Computed values

| Formula | Symmetry | Case | measured | Functional | Result |
|---|---|---|---|---|---|
| BaSi$_2$ | P6/mmm, No. 191 | ε$_{biax}$ = -3% in the (11-20) plane, all other strains zero | - | PBEsol | min. optical phonon freq. at Γ (imag. as negative) -69.08 cm-1 |
| Mn$_2$Ta | I4/mmm, No. 139 | - | Mn2Ta (P63/mmc): volume = 13.26 Å³/atom (diffraction) | HSE12+SOC | mean atomic volume 13 A^3/atom |